Calculated properties

With PET-MAD-S 1.6 (machine-learned potential), we obtain for Cu5 S4 Se1 (R3m) a volume of 17.8 Å³/atom. In experiments on SnO2 (P42/mnm), the volume is 11.92 Å³/atom (diffraction). Calculations on rutile stannic oxide (P4$_2$/mnm) with r²SCAN yield a volume of 12.1 Å³/atom. With GGA-PBEsol, we obtain for BaCrSb2 (I4/mmm) a volume of 28.6 Å³/atom. With GFN1-xTB (tight binding), we obtain for B6N5P (R32) a volume of 10.2 Å³/atom. With r2SCAN+rVV10, we obtain for Al1 Ga1 O3 (R3c) (at 2.5 GPa) a volume of 8.9 Å³/atom. When NaRhO2 (R-3m) is measured, the volume is 10.75 Å³/atom (diffraction). With GGA-PBE, we obtain for O3-NaRhO$_2$ a volume of 11.2 Å³/atom. Calculations on Cr1 Mo1 S4 (P$\bar{6}$m2) (+2.4% biaxial strain in the (0001) plane) with LDA yield a volume of 16.6 Å³/atom. Calculations on BaCoOSe (Cmcm) with PET-OMat-S (machine-learned potential) yield a volume of 21.7 Å³/atom.